At the DFT (PBE) level, InSb (indium(III) antimonide) in Cmcm (remark: doubtful: it includes the strain energy of another functional's geometry) shows a ΔHf of 0.00 eV per atom. In the lab, InSb (F-43m) shows a formation enthalpy of -30.5 kJ/mol.

According to DFT (PBEsol), Ga3PAsSb in Imm2 (-1.2% uniaxial strain along [001]) has a length of lattice vector a of 4.075 angstrom, a unit-cell parameter b of 4.076 angstrom, a lattice parameter c of 16.97 angstrom, a calculated density of 5.147 g/cm3, an average nearest-neighbor distance of 2.452 angstrom and a shortest Sb–X distance (X in the first shell) of 2.584 angstrom.

At the GW (G0W0@LDA) level, hexagonal boron nitride (+2% biaxial strain parallel to (0001)) shows a calculated Eg^dir of 4.768 eV. Experiment gives BN (hexagonal (layered), P63/mmc) a smallest direct gap of 6.42 eV (film, 300 K, photocurrent excitation spectroscopy).

According to DFT (PBE), a sheet of SnSeTe (remark: doubtful) has a work function Φ of 5.00 eV.

According to DFT (PBEsol), a free-standing 2D crystal of W3NbS8 has a work function Φ of 5.80 eV.

According to DFT (PBE), MnSe (manganese(II) selenide) in P63/mmc (remark: not the ground state) has a density of states N(E) averaged over approximately EF ± 0.2 eV of 0.584 states/eV per atom, an average Fermi velocity of 4.180 10⁵ m/s, a spin polarisation in the vicinity of the Fermi level of 16.29 % and a maximum local spin moment of 3.977 Bohr magnetons.

At the WC level, CoAl (cobalt monoaluminide) in R-3m shows a volume of 12.0 Å³/atom.

According to DFT (r2SCAN), NbK3O8 in I-42m has a volume of 15.0 Å³/atom.

At the DFT (LDA) level, GaN in Fmm2 shows a volume of 12.5 Å³/atom. When GaN (P63mc) is measured, the volume is 11.52 Å³/atom (diffraction).

According to DFT (PBE), GaAs (gallium(III) arsenide) in P63/mmc has a volume of 20.4 Å³/atom. Experiment gives GaAs (F-43m) a volume of 22.59 Å³/atom (diffraction).

According to rigid-ion Morse (force field), GeSiO4 in Cmmm (+2% uniaxial strain along [100]) has a volume of 9.0 Å³/atom.

At the MACE-MPA-0 (machine-learned potential) level, CdPbS2 in P4/mmm shows a polycrystalline shear modulus in the Voigt-Reuss-Hill approximation of 25.41 GPa, a VRH Young's modulus of 65.92 GPa, a stiffness matrix element C11 of 85.07 GPa, a stiffness matrix element C12 of 44.63 GPa, a stiffness matrix element C13 of 31.10 GPa and a stiffness matrix element C33 of 104.4 GPa.